CuIn2AsTe2 (No. 119) was studied in PBEsol+D3, where its computed energy of the lowest unoccupied state relative to the highest occupied state equals 0.000 eV.
A thin (100)-oriented layer of nickel silicide Ni2Si (approximately 8 Å thick, with Pd on the outermost Ni sites) was studied in HSE06, where its computed band gap Eg equals 0.00 eV.
Within r2SCAN, the Ga_V defect (site 3 of 3) in vanadium tin oxide V3SnO8 (No. 1) (1-in-9 replacement) is found to have a total magnetization of the cell of 7 μ_B and a largest local magnetic moment (spin contribution) of 1.153 μ_B.
A neutral Hf-on-Rh antisite in MgHfRh4Zn2 (P4/mmm) (32-atom cell) was studied in vdW-DF3-opt1, where its DOS within ~0.4 eV of EF equals 0.343 states/eV per atom.
the CuSbS (010) surface (No. 62) (4.0 Å thick film) was studied in PBEsol, where its surface energy per unit area equals 0.41 J/m^2.
Within r2SCAN+SOC, Ru6NiAl7 intermetallic (No. 148) is found to have a DOS within ~0.4 eV of EF of 0.645 states/eV per atom.
Within r2SCAN, Pb substituting for Sb (3-fold site) in a sheet of Sc2Sb2Se3Te3 (12.5% Pb) is found to have a distance between the outermost atomic planes of 7.140 Å, an average nearest-neighbor distance at the 3-coordinate dopant site of 3.005 Å and a relative change in area per atom of -0.692 %.
ZnAl2Se4 (Fd-3m) was studied in evGW0@PBEsol, where its computed band gap Eg equals 2.51 eV. In experiments on ZnAl2Se4 (I-4), the band gap is 3.52 eV (13 K, optical energy gap).
Within r2SCAN-L, the V_Sn× defect in Hf5AgSn3 intermetallic (No. 193) (pure-element reservoirs, 36-atom supercell) (remark: doubtful: it includes the strain energy of another functional's geometry) is found to have an E_f of 1.73 eV.
The (100) surface of CrGeO4 (I41md) (9.3 Å film) was studied in r2SCAN, where its computed band gap Eg equals 0.00 eV.
Au substituting for Cd (site 1 of 7) in Cd7HgSe7Te (P3m1) (1 in 21) was studied in HSE06 (remark: doubtful), where its total magnetization of the cell equals 0.000 μ_B and its largest local magnetic moment (spin contribution) equals 0.049 μ_B.
Within HSE06, the V_Si× defect in zirconium tantalum silicide Zr5TaSi4 (No. 83) (30-atom supercell) is found to have a DOS within ~0.4 eV of EF of 0.556 states/eV per atom.
Within HISS, the Pt_Pd defect in delafossite PdCoO2 (with 25% platinum) is found to have a DOS within ~0.4 eV of EF of 0.063 states/eV per atom.
The Au_Mg defect in magnesium hafnium nitride MgHfN2 (No. 141) (1-in-8 replacement) was studied in PBEsol+SOC (remark: doubtful), where its total magnetization of the cell equals 0.369 μ_B, its largest local magnetic moment (spin contribution) equals 0.129 μ_B and its maximum magnitude of the site-projected orbital moment equals 0.062 μ_B.
A (110) slab of Sc4CoNi3 intermetallic (No. 123) (11.0 Å thick film) was studied in HSE06, where its computed band gap Eg equals 0.00 eV.
Within LDA, Cr5Mn intermetallic (No. 12) is found to have a DOS within ~0.2 eV of EF of 1.002 states/eV per atom.
Within TPSS, PtNiAl3 intermetallic (No. 156) is found to have a DOS within ~0.4 eV of EF of 0.237 states/eV per atom.
Within LAK, the Li_Nb defect in niobium oxide NbO (No. 221) (with 8.33% lithium) is found to have a DOS within ~0.4 eV of EF of 0.307 states/eV per atom.
A (001) slab of scandium nickel phosphide ScNiP (No. 62) (7.0 Å thick film) was studied in WC, where its work function φ equals 2.41 eV.
Within TM, a (010) slab of tantalum vanadium oxide Ta2VO6 (No. 12) (5.6 Å thick film) is found to have a largest local magnetic moment (spin contribution) of 2.601 μ_B.
Within r2SCAN+D3(BJ)-ATM, the N_O defect (site 3 of 3) in scandium oxide Sc6O5 (No. 12) (1-in-15 replacement) is found to have a DOS within ~0.4 eV of EF of 0.464 states/eV per atom.
Within HSE06, the Ti_Hf defect (next to 5 Hf, 4 Rh and 4 Zr) in ordered Hf1.5Zr0.5Rh (No. 99) (1-in-12 replacement) is found to have a DOS within ~0.4 eV of EF of 0.528 states/eV per atom.
The Ta_Nb defect in magnesium niobium oxide Mg3Nb6O11 (No. 164) (1-in-12 replacement) was studied in evGW@r2SCAN, where its computed largest spacing between adjacent energy levels near the Fermi level equals 1.346 eV and its computed energy of the lowest unoccupied state relative to the highest occupied state equals 1.346 eV.
ordered Sn0.5Si0.5STe (No. 4) was studied in r2SCAN+D3(BJ), where its theoretical density equals 4.055 g/cm³, its average nearest-neighbor distance equals 2.314 Å, its a-axis length equals 6.935 Å, its lattice parameter b equals 8.002 Å, its β (conventional cell) equals 112.1 ° and its average distance d_avg from Si to the 2 nearest atoms equals 2.133 Å.